Simulation summary

According to rVV10, In3Ga3S3Te2Se (P31m) (remark: without LO-TO splitting) has a top zone-centre optical mode of 254 cm^-1.
According to N12, GaNbO4 (#216) (remark: without LO-TO splitting) has a top zone-centre optical mode of 1017 cm^-1.
According to r2SCAN, B3N2P (I-4m2) (at 10 GPa) (remark: without LO-TO splitting) has a top zone-centre optical mode of 1084 cm^-1.
At the r2SCAN level, BaO6SW (#143) (remark: without LO-TO splitting) shows a top zone-centre optical mode of 1013 cm^-1.
At the r2SCAN level, Ni6Sc4TiV (#12) (P = 5 GPa) (remark: without LO-TO splitting) shows a top zone-centre optical mode of 294 cm^-1.
At the PBEsol level, HfAgSn (P63mc) (remark: without LO-TO splitting) shows a top zone-centre optical mode of 192 cm^-1.
At the r2SCAN+D3(BJ) level, β-InSe (#194) (under uniaxial strain of +0.5% in the [11-20] direction) (remark: without LO-TO splitting) shows a top zone-centre optical mode of 228 cm^-1. Measurements on unstrained InSe (P63/mmc) find a highest zone-centre phonon of 227 cm⁻¹ (micro-Raman at room temperature).
At the HSE06 level, Al2As4In5P3 (#160) (remark: without LO-TO splitting) shows a top zone-centre optical mode of 439 cm^-1.
At the PBEsol level, Ga2LiNaS4 (#82) (remark: without LO-TO splitting) shows a top zone-centre optical mode of 362 cm^-1.
At the HSE06 level, Mn6N (#162) (+0.8% biaxial strain parallel to (0001)) (remark: without LO-TO splitting) shows a top zone-centre optical mode of 653 cm^-1.
According to PET-OMAD-S (machine-learned potential), CdSSe5Zn5 (#8) (remark: without LO-TO splitting) has a top zone-centre optical mode of 305 cm^-1.
According to PBEsol, CoMnZn4 (#123) (under uniaxial strain of -1% in the [100] direction) (remark: without LO-TO splitting) has a top zone-centre optical mode of 263 cm^-1.